ScInAlN$_3$ in C2/c, monoclinic was studied in PET-OMAD-S (machine-learned potential), where its mean atomic volume equals 10.8 Å^3/atom. Y$_2$RhZn in P4/mmm, tetragonal ((001) in-plane biaxial strain of +3%) was studied in PBEsol, where its mean atomic volume equals 21.1 Å^3/atom. ordered Ba$_{0.75}$Sr$_{0.25}$Si$_2$ in R32, rhombohedral ((11$\bar{2}$0) in-plane biaxial strain of -0.8%) was studied in PET-OMat-S (machine-learned potential), where its mean atomic volume equals 25.1 Å^3/atom. Within r2SCAN, TaPt3 in Pmmn (-3% biaxial strain in the (001) plane) is found to have a mean atomic volume of 15.2 Å^3/atom. In the lab, unstrained TaPt3 (Pmmn) shows a volume of 15.39 Å³/atom (diffraction).